First-principles data

crystal & space group & functional & result & lab value \\
\hline
monoclinic Ca$_3$Au$_4$Ge$_2$ & C2/m & r²SCAN & 5d-projected electron count per Au site in the occupied bands 9.7; occupied Au 5d band centre relative to E$_F$ -4.80 eV; 4s-projected electron count per Ge site in the occupied bands 1.7; occupied Ge 4s band centre relative to E$_F$ -8.51 eV; 4p-projected electron count per Ge site in the occupied bands 3.5; occupied Ge 4p band centre relative to E$_F$ -2.86 eV & - \\
tetragonal Ti$_3$RhIr$_2$ & P4/mmm & r²SCAN & unscreened plasma energy of the conduction electrons 5.00 eV; minimum unscreened plasma energy over polarizations 4.84 eV; lowest plasmon energy ħω_pl 12.12 eV; absorptance averaged over the solar spectrum in the opaque limit 42 %; luminous transmittance of a 10 nm thick film 16 %; energy width ΔE of the hyperbolic window 0.00 eV & - \\
HgMnSbI6 & P312 & HSE06 & maximum absolute site-projected moment within Mn spheres 4.59 Bohr magnetons; maximum absolute site-projected moment within Hg spheres 0.27 Bohr magnetons & - \\
monoclinic Sr$_2$Zn$_2$P$_3$ & C2/m & r²SCAN & elastic constant C$_{44}$ 49.1 GPa; elastic constant C$_{55}$ 43.6 GPa; elastic constant C$_{66}$ 35.8 GPa; elastic constant C$_{15}$ -6.3 GPa; elastic constant C$_{25}$ 3.2 GPa; elastic constant C$_{35}$ -5.0 GPa & - \\
triclinic Li3BiO(OH)4·2H2O & P-1, no. 2 & r2SCAN+rVV10 shifted to the HSE06 gap & long-wavelength index of refraction 1.75; ε$_{inf}$ 3.05; index of refraction at 589 nm 1.78; optical birefringence (λ → ∞) 0.050; birefringence at 589 nm 0.056; ν$_d$ 38 & - \\
monoclinic MgHgO$_2$ & C2/c & r²SCAN & elastic constant C$_{46}$ -1.6 GPa & - \\
monoclinic AuIn$_5$ & C2/m & r²SCAN & ⟨V$_{Bader}$⟩(Au) 24.6 Å^3; ⟨V$_{Bader}$⟩(In) 25.2 Å^3 & - \\
orthorhombic Fr$_2$GeP$_2$ & Ibam & r2SCAN+rVV10 & ΔH$_f$ -0.48 eV/atom & - \\
Sr3LaV4O12 & I4/m & r2SCAN+U & ⟨q$_{Bader}$⟩(Sr) 1.63 e; ⟨q$_{Bader}$⟩(La) 2.16 e; ⟨q$_{Bader}$⟩(V) 2.14 e; ⟨q$_{Bader}$⟩(O) -1.30 e & - \\
K2LiAsF6 & Fm-3m & r2SCAN + SOC & valence-band spin splitting Δ$_v$ 0.00 meV; valence-band linear Rashba/Dresselhaus spin-splitting coefficient 0.00 eV Å; spin-orbit-induced spin splitting in the conduction band 0.00 meV; spin-splitting coefficient α$_{CB}$ 0.00 eV Å & - \\
orthorhombic Sr$_3$LaIn$_2$ & Pmc2$_1$ & r²SCAN & ΔH$_f$ -0.42 eV/atom & - \\
monoclinic Sc$_8$Al$_2$Sn & C2/m & r²SCAN & Sc-3d N(E$_F$) per eV per Sc atom 0.68; Al-3p N(E$_F$) per eV per Al atom 0.19; Sn-5s N(E$_F$) per eV per Sn atom 0.011; Sn-5p N(E$_F$) per eV per Sn atom 0.11 & - \\
orthorhombic Pb$_3$O$_2$Br$_2$ & Pnma & r2SCAN+rVV10 & mean atomic volume 25.1 Å3/atom & volume 25.20 Å³/atom (diffraction) \\
monoclinic Na$_2$Pu$_2$TiSe$_6$ & C2/m & r2SCAN+rVV10 & μ_Pu 4.75 Bohr magnetons; μ_Ti 0.22 Bohr magnetons & - \\
orthorhombic Cs$_5$Sb$_2$Br$_2$ & Cmce & r2SCAN+rVV10 & theoretical bandgap energy 0.28 eV & - \\
monoclinic Cs$_2$TeF$_7$ & C2/c & r²SCAN & theoretical direct band gap 0.78 eV; theoretical SOC-corrected band gap 0.68 eV & - \\
wurtzite BeS & P6$_3$mc & r²SCAN & m*$_{DOS}$ (electrons) 0.68 m_e; 300 K effective density of conduction-band states N$_C$ 1.4e+19 cm⁻³; gap to the next-higher conduction band 4.16 eV; hole effective mass 0.97 m_e; density-of-states mass m$_d$* for holes 1.6 m_e; VB effective density of states at room temperature 5e+19 cm⁻³ & - \\
orthorhombic Pt$_3$Au$_5$ & Cmmm & r²SCAN & modulus of rigidity (G) 29.8 GPa; Young's modulus E 84.9 GPa; Poisson's ratio σ 0.43; density 19.6 g/cm3; bulk modulus 193 GPa; A^U 1.1 & - \\
Mg2AgBi & P4/mmm & r²SCAN & ⟨V$_{Bader}$⟩(Mg) 7.6 Å^3; ⟨V$_{Bader}$⟩(Ag) 31.9 Å^3; ⟨V$_{Bader}$⟩(Bi) 41.2 Å^3 & - \\
orthorhombic RhPt$_3$In$_2$ & Pmc2$_1$ & r²SCAN & electric field gradient V$_{zz}$ at Rh -3.81 ×10²¹ V/m²; EFG asymmetry (Rh) 0.29 & - \\
rhombohedral Y$_3$TiNi$_8$ & R3m & r²SCAN & Y-4d N(E$_F$) per eV per Y atom 0.44; Ti-3d N(E$_F$) per eV per Ti atom 1.28; Ni-3d N(E$_F$) per eV per Ni atom 0.45 & - \\
triclinic AuTeCl$_7$ & P-1 & r2SCAN+rVV10 & modulus of rigidity (G) 4.4 GPa; Young's modulus E 11.6 GPa; Poisson's ratio σ 0.32; density 3.80 g/cm3; bulk modulus 9.9 GPa; A^U 4.9 & - \\
triclinic C$_{26}$H$_{24}$CuF$_2$N$_4$O$_8$ & P-1 & HSE06 & maximum absolute site-projected moment within Cu spheres 0.74 Bohr magnetons & - \\
rhombohedral BiCr$_3$(BO$_3$)$_4$ & R32 & r2SCAN+U & modulus of rigidity (G) 79.2 GPa; Young's modulus E 209 GPa; Poisson's ratio σ 0.32; density 5.05 g/cm3; bulk modulus 179 GPa; A^U 1.2 & - \\